With LDA, we obtain for a (11-20) film of zirconium diboride (thickness of about 9 Å, with substitution of the outermost Zr by Hf) a theoretical E_gap of 0.00 eV. With revPBE, we obtain for the (11-20) surface plane of hexagonal AlC2V in #186 (t_film = 4.9 Å) a theoretical E_gap of 0.43 eV. Calculations on the (010) surface plane of orthorhombic cesium lead bromide (t_film = 9.1 Å) with HSE06 yield a theoretical E_gap of 4.13 eV. Calculations on a sheet of monoclinic GeSSe in #10 (layer count 2) with r²SCAN (remark: doubtful: so small a gap may close between the k-points) yield a theoretical E_gap of 0.08 eV. Calculations on a (10-10) film of barium chloride (thickness of about 14 Å, with substitution of the outermost Cl by I) with PBEsol yield a theoretical E_gap of 3.50 eV. With vdW-DF-C09, we obtain for the (10-10) surface plane of trigonal calcium nitride hydride in #164 (t_film = 9.0 Å) a theoretical E_gap of 1.54 eV. With vdW-DF-cx, we obtain for rhombohedral C3Nb2V3W in #146 a theoretical E_gap of 0.00 eV. Calculations on the (110) surface plane of MgAgAs-type AuScSn (t_film = 4.6 Å) with HSE06 yield a theoretical E_gap of 0.76 eV. With HSE06, we obtain for tetragonal KMgSb in #129 a theoretical E_gap of 1.96 eV. With PBE+D3, we obtain for monoclinic S6Si2Sn in #5 a theoretical E_gap of 1.23 eV. Calculations on orthorhombic NbO7Y3 in #63 with revPBE yield a theoretical E_gap of 2.86 eV. Calculations on tetragonal thallium indium ditelluride in #140 with PBEsol yield a theoretical E_gap of 0.15 eV. In experiments on TlInTe2 (I4/mcm), the band gap is 0.86 eV (indirect). With PBEsol, we obtain for the (111) surface of PbF2 in Fm-3m (3.4 Å film) a theoretical E_gap of 3.53 eV. Measurements on bulk PbF2 (cubic, Fm-3m) find a band gap of 5.0 eV. With PBE+D3(BJ), we obtain for the (11-20) surface of GaBP2 in P3m1 (7.0 Å film) a theoretical E_gap of 0.88 eV. With HSE06, we obtain for the (001) surface of monoclinic HfO2 in P21/c (7.8 Å film) a theoretical E_gap of 5.85 eV. In experiments on bulk HfO2 (monoclinic, P21/c), the band gap is 5.7 eV. With LDA, we obtain for Pb4Te3S in Pm-3m a theoretical E_gap of 0.00 eV. Calculations on monoclinic Al3GaIn2N6 in #8 with PBEsol yield a theoretical E_gap of 1.36 eV. With r²SCANh, we obtain for monoclinic Al2InO6Sc in #8 a theoretical E_gap of 5.05 eV. Calculations on Lu3GaO6 in R-3 with PBEsol yield a theoretical E_gap of 3.74 eV. Calculations on a sheet of monoclinic Bi2InSbTe6 in #8 (layer count 2) with r²SCAN+D3(BJ) yield a theoretical E_gap of 0.55 eV. With PBE, we obtain for SiSe2 in I-42d a theoretical E_gap of 2.43 eV. Experiment gives SiSe2 (phase not stated) a band gap of 2.4 eV. Calculations on the (001) surface plane of orthorhombic barium carbonate in #62 (t_film = 17.7 Å) with LDA yield a theoretical E_gap of 3.67 eV. Calculations on rhombohedral GeHfO6Zn2 in #146 with HSE06@PBE yield a theoretical E_gap of 4.98 eV. With GLLB-SC, we obtain for the (110) surface plane of zinc-blende gallium nitride (t_film = 9.5 Å) a theoretical E_gap of 3.25 eV. In experiments on bulk GaN (zincblende, F-43m), the band gap is 3.3 eV (low temperature). Calculations on orthorhombic germanium monosulfide in #62 with LDA yield a theoretical E_gap of 1.07 eV. Experimentally, it has a band gap of 1.6 eV. Calculations on the (11-20) surface plane of trigonal CNTaZr in #156 (t_film = 9.4 Å) with PBE yield a theoretical E_gap of 0.00 eV. With PBEsol, we obtain for the (10-11) surface plane of rhombohedral Ge3Si in #166 (d_slab = 6.8 Å, hydrogen termination) a theoretical E_gap of 1.20 eV. With HSE03, we obtain for the (111) surface plane of cubic lithium sulfide (t_film = 13.2 Å) a theoretical E_gap of 4.20 eV. Calculations on AgBiO2 in C2/m with PBE+D3(BJ) yield a theoretical E_gap of 1.12 eV. Calculations on Heusler-type trimanganese silicide with PW91 (remark: doubtful) yield a theoretical E_gap of 0.00 eV. Measurements on it find a band gap of 0 eV (a metal, no gap). Calculations on the (010) surface plane of orthorhombic Ge2SiSn in #42 (d_slab = 4.9 Å, hydrogen termination) with PBE+D3 yield a theoretical E_gap of 1.39 eV. With TPSS, we obtain for monoclinic As2GaIn in #8 a theoretical E_gap of 0.00 eV. As measured, Ga0.5In0.5As (alloy, F-43m) has a band gap of 0.75 eV.